Within r²SCAN, Ni4B3N3 (space group P3m1) is found to have a maximum local moment m_max of 0.98 μ_B, a magnetization of 0.43 T, an absolute value of the spin polarization at E_F of 71 % and an energy by which FM order is favored over the best competing order of 0.0 meV per magnetic atom.
Within r2SCAN+U, Li3Fe3SbO8 (space group C2/m) is found to have a total magnetic moment per atom of 0.00 μ_B/atom.
ordered Hg0.5Cd0.5P2N4 (space group P-4) was studied in r²SCAN, where its shear modulus G equals 88 GPa and its Young's modulus E equals 225 GPa.
Br2 Cl1 P1 (space group P-1) was studied in r2SCAN+rVV10, where its total magnetic moment per atom equals 0.00 μ_B/atom.
Within PBE, SrBiO2Br (space group P21/m) is found to have an enthalpy of formation of -1.94 eV/atom.
Cu1 Rb1 Se4 Sm2 (space group Cmcm) was studied in r²SCAN, where its enthalpy of formation equals -1.76 eV/atom.
Within r2SCAN+U, MnCr2O2F4 (space group P42/mnm) is found to have a theoretical density of 4.37 g/cm^3 and a ΔE vs. competing phases of 91 meV/atom.
Ba2 O6 Ta1 Tl1 (space group Fm-3m) was studied in r²SCAN, where its ε_elec from r2SCAN equals 4.83.
Within DD-RSH-CAM with spin-orbit coupling, S4 Si1 Zn2 (space group I-42m) is found to have a calculated difference between the lowest direct and fundamental band gaps (E_dir − E_g) in DD-RSH-CAM of 0.26 eV.
beta-chromium oxyhydroxide (space group Pmn21) was studied in r²SCAN, where its cell volume per atom equals 7.8 A^3/atom. In the lab, CrO(OH) (Pmn21) shows a volume of 7.70 Å³/atom (diffraction).
SrLaMg2 (space group Fm-3m) was studied in PBE, where its shear modulus G equals 17 GPa and its Young's modulus E equals 41 GPa.
Cs3TlBr4 (space group I41/amd) was studied in r2SCAN+rVV10, where its cell volume per atom equals 36.6 A^3/atom.
Within r²SCAN, Pa3 S4 Zr1 (space group Pm-3m) is found to have a shear modulus G of 53 GPa and a Young's modulus E of 141 GPa.
Within r²SCAN, Cd1 Zr2 (space group I4/mmm) is found to have a calculated band gap of 0.00 eV.
Within r2SCAN+rVV10, Ag3 Au2 In5 Se10 (space group P1) is found to have a total magnetic moment per atom of 0.00 μ_B/atom.
TlMn3GaO8 (space group R-3m) was studied in HSE06, where its calculated smallest direct gap equals 3.01 eV.
Within r2SCAN+rVV10, Co1 P1 Ru1 (space group Pnma) is found to have a total magnetic moment per atom of 0.55 μ_B/atom.
Cl1 Cs3 In6 (space group Pm-3m) was studied in r²SCAN, where its theoretical density equals 4.87 g/cm^3, its ΔE vs. competing phases equals 88 meV/atom, its cohesive energy equals 2.36 eV/atom and its density of states at the Fermi energy equals 0.22 per eV per atom.
Within HSE06, C3 Cu1 Rb2 (space group R3m) is found to have a calculated smallest direct gap of 3.90 eV, a theoretical density of 2.61 g/cm^3 and a ΔE vs. competing phases of 322 meV/atom.
MgMnSi2O6 (space group P21/c) was studied in r2SCAN+U, where its enthalpy of formation equals -2.94 eV/atom.
Within r²SCAN, Th2ReOs3 (space group Cmcm) is found to have an enthalpy of formation of -0.26 eV/atom.
Cl1 I1 Zr1 (space group P21/m) was studied in r2SCAN+rVV10, where its enthalpy of formation equals -1.47 eV/atom.
Within r²SCAN, Ca1 N2 Zn2 (space group P-3m1) is found to have a theoretical density of 5.39 g/cm^3, a ΔE vs. competing phases of -96 meV/atom and a cohesive energy of 3.47 eV/atom.
Within HSE06, RbFe(CO3)2 (space group R-3m) is found to have an enthalpy of formation of -1.63 eV/atom.
Within r²SCAN, Ni2 Re2 Ta2 W3 (space group I4/mmm) is found to have a compression modulus of 297 GPa.
Within PBE, cubic indium arsenide (space group F-43m) is found to have a theoretical density of 5.32 g/cm^3, a ΔE vs. competing phases of -203 meV/atom, a cohesive energy of 2.88 eV/atom and a density of states at the Fermi energy of 0.004 per eV per atom. When it is measured, the density is 5672 kg/m³ (cubic -43m) and the cohesive energy is 3.15 eV per atom (zincblende).
Within r²SCAN, ordered K0.5Li0.5FeO2 (space group Ama2) is found to have a total magnetic moment per atom of 0.00 μ_B/atom.
Within r²SCAN, C1 Hg2 O6 Si1 (space group Pmc21) is found to have an enthalpy of formation of -1.43 eV/atom.
Within PBE, Ge1 Pb1 S1 Te1 (space group Pc) is found to have a total magnetic moment per atom of 0.00 μ_B/atom.
Within r²SCAN, RaSrTi2O6 (space group Cmc21) is found to have a total magnetic moment per atom of 0.00 μ_B/atom.
Si2As2H (space group Pbam) was studied in r²SCAN, where its total magnetic moment per atom equals 0.00 μ_B/atom.
Within HSE06, As2 H3 I4 N1 (space group P1) is found to have a calculated band gap of 2.13 eV.